First-principles data

SrCaPb2O6 (space group I-42m)
functional: optB88-vdW
remark: doubtful: it includes the strain energy of another functional's geometry
E_form: -1.85 eV/atom

SnZnTe2 (space group Cm)
functional: MACE-MPA-0 (machine-learned potential)
E_form: -0.27 eV/atom

BiInSe2Te (space group R3m)
functional: vdW-DF-C09
E_form: -0.38 eV/atom

GaAlN2 (space group Ima2)
functional: PBEsol
remark: doubtful: it includes the strain energy of another functional's geometry
E_form: -1.21 eV/atom

HfNbCN (space group P4/mmm)
functional: PBE
E_form: -1.14 eV/atom

SnPbGe2 (space group P-4m2)
functional: vdW-DF-cx
E_form: 0.16 eV/atom

InBP2 (space group P-4m2)
functional: PET-MAD-S 1.6 (machine-learned potential)
E_form: -0.08 eV/atom

beta-In2Se3
functional: LDA
E_form: -0.50 eV/atom
experiment: In2Se3 (R3m): formation enthalpy -275.8 kJ/mol (recommended value from an assessment of experiments)